First-principles data

magnesium metavanadate (#12), neutral Mg on the vanadium site, 27-atom supercell, elemental reference states by r²SCAN → E_form 4.99 eV
Janus PtSSe (#156), nanosheet, 1-layer-thick film by vdW-DF-C09 (remark: doubtful: it includes the strain energy of another functional's geometry) → formation energy per atom -0.30 eV per atom
Pd₂SnGe(100) surface (#31), 3.6 Å thick by r2SCAN+rVV10 (remark: doubtful) → average DOS within approximately ±0.2 eV of the Fermi level 0.740 states/eV per atom
Sc₃In₂GaN₆ (#156) by GGA-PBEsol → C33 126.7 GPa, C44 63.45 GPa, highest Γ-point phonon frequency of the simulation cell 655.7 1/cm, excess enthalpy over a mechanical mixture of P3m1 ScInN₂ and P3m1 ScGaN₂ 14.47 meV/atom
Al₃InPAs₃ (#38), neutral As vacancy defect (next to 3 Al and 1 In), calculated in a cell of 32 atoms by HSEsol (remark: doubtful) → cell spin magnetic moment 0.500 μB, largest local spin magnetic moment μ_spin 0.037 μB
K₂NaInP₂ (#15), Pb dopant on an In site, 1/4 substitution by GGA-PBE → substitution energy 1.13 eV
SnPS₃ (#148) by rev-vdW-DF2 → a-axis length 6.598 Å, lattice parameter c 19.11 Å, density 3.401 g/cm³, mean nearest-neighbour distance 2.227 Å, mean spacing of neighbouring layers 6.370 Å [measured: SnPS3 (monoclinic, Pc): density 3.574 g/cm³ (single crystal, calculated from X-ray cell)]
Zn2PBr (P3m1) by PBE+D3(BJ) (remark: without LO-TO splitting) → ω_max(Γ) 354 1/cm
SnSiO₄ (#65), neutral O interstitial, 24-atom supercell, elemental reference states by WC (remark: doubtful: it includes the strain energy of another functional's geometry) → E_form 1.84 eV
Ga₄P₃As (#166), neutral Ga vacancy defect (next to 1 Ga and 3 P), calculated in a cell of 32 atoms by GGA-PBE → average outward displacement of the defect's nearest neighbors 0.069 Å, maximum host-atom displacement 0.614 Å
Cd₂HgS₂Se(11-20) surface (#156), 4.3 Å thick by WC (remark: doubtful: it includes the strain energy of another functional's geometry) → E_surf 0.25 J m⁻²
Pt₃PdSb₈ (#148) by GGA-PBE → formation energy per atom -0.44 eV per atom
GaAlO₃ (#155), N dopant on an O site (site 2 of 2), 16.7% N-doped by GGA-PBE → cell spin magnetic moment 1 μB, largest local spin magnetic moment μ_spin 0.558 μB
Ca4AsSbO (I4mm) by GGA-PBEsol (remark: without LO-TO splitting) → ω_max(Γ) 378 1/cm
NbSnS4 (P3m1), Fe substituting for Nb, 1 in 4 by SevenNet-0 (machine-learned potential) (remark: doubtful: it includes the strain energy of another functional's geometry) → substitution energy 2.05 eV
Pb5Se4Te (C2/m), (100) surface, 12.6 Å film by GGA-PBEsol → EA 3.99 eV
PbSnO₂ (#119), nanosheet, 2-layer slab by rVV10 → EA 3.12 eV
alpha-tungsten(111) surface, 5.5 Å thick by GGA-PBE → electron work function 4.19 eV [measured: work function 4.47 eV ((111) face)]
CoFe(010) surface (#65), 8.0 Å thick by MACE-MPA-0 (machine-learned potential) → E_surf 2.35 J m⁻²
WMoN2 (P3m1) by PET-MAD-S 1.6 (machine-learned potential) → Hill shear modulus 160.3 GPa, E_Hill 407.1 GPa, C11 483.5 GPa, C12 203.1 GPa, C13 175.1 GPa, C33 581.6 GPa
ZrMoTeO₈ (#156) by PET-OMAD-S+D3(BJ) (machine-learned potential) → highest Γ-point phonon frequency of the simulation cell 987.8 1/cm
Pd₃P (#62) by PW91 (remark: doubtful: it includes the strain energy of another functional's geometry) → formation energy per atom -0.45 eV per atom
Nb4MnC2S4 (P2/m) by GGA-PBEsol → a-axis length 5.651 Å, lattice parameter b 3.260 Å, lattice parameter c 8.499 Å, ∠(a, c) of the conventional cell 102.6 degrees
LiAg₂Cd(110) surface (#225), 6.9 Å thick by PET-OMat-S (machine-learned potential) → E_surf 0.64 J m⁻²
Pb₃ZrTi₂O₉ (#35), neutral Ti vacancy defect, calculated in a cell of 30 atoms by GGA-PBE → theoretical largest spacing between adjacent energy levels near the Fermi level 1.482 eV, theoretical energy of the lowest unoccupied state relative to the highest occupied state 0.747 eV
CaCuAlSb₂(11-20) surface (#156), 8.8 Å thick by GGA-PBEsol → VBM depth below vacuum 3.90 eV
niobium(V) oxide(010) surface (#59), 12.9 Å thick by r²SCAN → E_surf 0.80 J m⁻²
AlGaMgO4 (R3m), Si substituting for Al, 1 in 4 by PW91 (remark: doubtful: it includes the strain energy of another functional's geometry) → substitution energy 3.38 eV
Cr₂IBr₅, nanosheet by r²SCAN (remark: doubtful) → EA 4.64 eV
MgCdZn2Se4 (Cm) by LDA → average volume per atom 24.2 Å^3/atom
MnSe, (001) film, about 8 Å thick, with Ni for the outermost Mn by GGA-PBE → electron work function 4.68 eV
Na3Bi (Fm-3m), Ge substituting for Bi, 1 in 8 by GGA-PBEsol → cell spin magnetic moment 1.074 μB, largest local spin magnetic moment μ_spin 0.217 μB